Ca<sub>2</sub>SbH in Cmcm was studied in r²SCAN, where its bulk elastic modulus equals 41 GPa.

YCo<sub>3</sub>Ni<sub>2</sub> in P6/mmm was studied in PBEsol+DMFT at 600 K with a fixed double counting, where its percentage of magnetic-ion-derived states at the poorer edge of the DMFT gap E<sub>g</sub>, reported as 0 if E<sub>g</sub> is zero or set by a wide band equals 0.00 % and its mean long-time local moment on cobalt in dynamical mean-field theory equals 0.75 μ_B.

Within r2SCAN+rVV10, Bi<sub>2</sub>MgTe<sub>4</sub> in R-3m is found to have a mean atomic volume of 32.6 A^3/atom.

Within r²SCAN, the (10-10) face of Y<sub>3</sub>CuGeSe<sub>7</sub> in P6<sub>3</sub> is found to have a surface energy σ of 0.56 J/m².

Within r2SCAN+rVV10, NbFeB in P-62m is found to have a largest local moment of 1.79 μ_B, a volume magnetization μ<sub>0M</sub> of 0.12 T, a spin polarization ratio at the Fermi energy (absolute value) of 28 % and a ferromagnetic stabilization energy relative to the lowest competing magnetic order of -123 meV per magnetic atom.

Within r²SCAN, Fe<sub>2</sub>MoAl in Fm-3m is found to have a shear modulus G of 94 GPa and a Young's modulus of 236 GPa.

RhPt<sub>5</sub> in C2/m (no spin) was studied in r²SCAN, where its calculated energy gap equals 0.00 eV.

Within r²SCAN, cubic SrCl<sub>2</sub> is found to have a shear modulus G of 15.1 GPa and a Young's modulus of 40 GPa. As measured, SrCl2 (Fm-3m) has a shear modulus of 14.41 GPa (fluorite, single crystal, 298 K, isotropic Hill average from single-crystal elastic constants, Brillouin scattering).

Within r²SCAN, Ba3RuO6 in R-3 is found to have a largest local moment of 1.19 μ_B, a volume magnetization μ<sub>0M</sub> of 0.13 T, a spin polarization ratio at the Fermi energy (absolute value) of 100 % and a ferromagnetic stabilization energy relative to the lowest competing magnetic order of 5 meV per magnetic atom.

Within r2SCAN+rVV10, BaIn2Te2S2 in Cccm is found to have a calculated lowest direct bandgap of 2.20 eV.

Ba<sub>4</sub>SbAsO in I4mm was studied in r2SCAN+rVV10, where its magnetic moment equals 0.00 μB/atom.

Li<sub>2</sub>ThN<sub>2</sub> in P-3m1 was studied in HSE, where its calculated energy gap equals 3.28 eV.

Ba<sub>2</sub>MgC<sub>6</sub>O<sub>6</sub>N<sub>6</sub> in R-3 was studied in the RPA on formation and cohesion (on r2SCAN's orbitals), where its formation energy in the random phase approximation equals -1.27 eV/atom and its RPA cohesive energy equals 5.60 eV/atom.

Within r2SCANh, AgHg<sub>2</sub>GaSe<sub>4</sub> in I-42m is found to have a mean atomic volume of 27.0 A^3/atom.

Within r²SCAN, Rb2As3 in Fmmm is found to have a shear modulus G of 7 GPa and a Young's modulus of 19 GPa.

Within r²SCAN, TmNiSn in Pnma is found to have a volumetric mass density of 9.84 g/cm3, a ΔE vs. competing phases of -45 meV atom⁻¹ and a density of states at the Fermi level of 0.48 per eV per atom.

Ba<sub>3</sub>Sr<sub>2</sub>Cl<sub>10</sub> in R-3m was studied in G0W0 with the Bethe-Salpeter equation (from r2SCAN) (remark: estimated for the indirect exciton, with the direct one at 7.55 eV), where its calculated optical bandgap at the G0W0/BSE level equals 7.28 eV.

alpha-SnS was studied in r2SCAN+rVV10, where its calculated energy gap equals 1.00 eV. In experiments on SnS (Pnma), the band gap is 1.05 eV (alpha-SnS, orthorhombic Pnma).

The (100) face of antiperovskite K<sub>3</sub>OBr was studied in r²SCAN, where its surface energy σ equals 0.25 J/m².

CsSnSbTe3 in P21/m (gap: G0W0, wavelength: 589, thickness: 500) was studied in an independent-particle absorption spectrum (r2SCAN+rVV10, shifted to G0W0's gap), where its calculated optical absorption edge minus bandgap equals 0.07 eV, its refractive index at a wavelength of 589 nm equals 4.06 and its optical anisotropy Δn (589 nm) equals 1.043.

Cu<sub>2</sub>GaAlSe<sub>4</sub> in I-4 was studied in r²SCAN, where its magnetic moment equals 0.00 μB/atom.

Ba(PF<sub>6</sub>)<sub>2</sub> in P-4m2 was studied in HSE, where its calculated energy gap equals 10.10 eV.

Within HSE06+D3, chalcopyrite CdSiSb<sub>2</sub> is found to have an E<sub>form</sub> of 0.08 eV/atom.

Within r2SCAN+rVV10, Zn3MnS4 in P3m1 is found to have a volumetric mass density of 3.98 g/cm3, a ΔE vs. competing phases of 11 meV atom⁻¹ and an atomisation energy per atom of 3.60 eV/atom.

AgCoF5 in C2/c was studied in r2SCAN+U, where its magnetic moment equals 0.00 μB/atom.

LiZrGa in P4/nmm was studied in r²SCAN, where its E<sub>form</sub> equals -0.37 eV/atom.

Within diffusion Monte Carlo on cohesion (with LDA's fixed nodes), Ba<sub>3</sub>SrSb<sub>2</sub>O<sub>9</sub> in P-1 is found to have a cohesive energy E<sub>coh</sub> from diffusion quantum Monte Carlo of 5.13 eV/atom.

Co3Pt2 in Fdd2 was studied in r²SCAN, where its mean atomic volume equals 13.0 A^3/atom.

Within diffusion Monte Carlo on cohesion (with LDA's fixed nodes, against r2SCAN), Mg<sub>3</sub>Se<sub>2</sub>S in Cc is found to have a DMC correction to the cohesive energy of -0.02 eV/atom.

CaGdO<sub>2</sub> in I4<sub>1</sub>/amd was studied in r²SCAN, where its mean atomic volume equals 14.1 A^3/atom.

MnFeB<sub>2</sub> in P2<sub>1</sub>/m (double counting: fixed, bands: pbesol, kelvin: 600) was studied in PBEsol+DMFT at 600 K with a fixed double counting, where its percentage of magnetic-ion-derived states at the poorer edge of the DMFT gap E<sub>g</sub>, reported as 0 if E<sub>g</sub> is zero or set by a wide band equals 0.00 %.

Within r²SCAN, Mg3(BO3)(OH)2F in Pm is found to have a mean atomic volume of 9.0 A^3/atom.